Simulation summary

When RuCo₂ (space group I4/mcm) is calculated with GGA-PBEsol, the theoretical VBM–CBM gap is 0.0 eV. When Na₂SiO₃ (space group Cmc2₁) ((010) in-plane biaxial strain of -1.2%) is calculated with PBEsol+D3, the theoretical VBM–CBM gap is 4.1 eV. When InGaO3 (space group R32) (+3% biaxial strain in the (10-10) plane) is calculated with DFT-LDA, the theoretical VBM–CBM gap is 1.2 eV. Experiment gives unstrained InGaO3 (β-Ga2O3 type, C2/m) a band gap of 3.3 eV (approximate). We ran TPSS on ordered InP₀.₂₅As₀.₇₅ (space group Pm) and found that its theoretical VBM–CBM gap is 0.0 eV. We ran PBE+D3(BJ) on In7P4As3 (space group Cm) (+1.2% biaxial strain in the (001) plane) (remark: doubtful: the gap is so narrow that the bands may be crossed or inverted) and found that its theoretical VBM–CBM gap is 0.1 eV. We ran PBEsol+U on LuNbO₄ (space group P2₁) and found that its theoretical VBM–CBM gap is 2.6 eV. When ordered Sn₀.₅Si₀.₅O₂ (space group Cmmm) ((010) in-plane biaxial strain of -0.75%) is calculated with GGA-PBEsol, the theoretical VBM–CBM gap is 2.3 eV. When ordered Sn₀.₅Si₀.₂₅Ge₀.₂₅O₂ (space group Immm) ((001) in-plane biaxial strain of +3%) is calculated with GGA-PBE (remark: doubtful), the theoretical VBM–CBM gap is 0.4 eV. We ran GGA-PBE on MgSnN2 (space group P3m1) (+1.6% biaxial strain in the (11-20) plane) and found that its theoretical VBM–CBM gap is 0.0 eV. Experimentally, unstrained MgSnN2 (alloy, Fm-3m) has a band gap of 2.3 eV. We ran GGA-PBE on PbZnSe₂ (space group R3̄m) (keeping the PbZnS₂ lattice) and found that its theoretical VBM–CBM gap is 0.0 eV. We ran revTPSS on W₂Si₃C₅ (space group P3m1) and found that its theoretical VBM–CBM gap is 0.0 eV. When NbOCl₃ (space group P4₂/mnm) (at a pressure of 4.5 GPa) is calculated with HSE06@PBE, the theoretical VBM–CBM gap is 3.8 eV.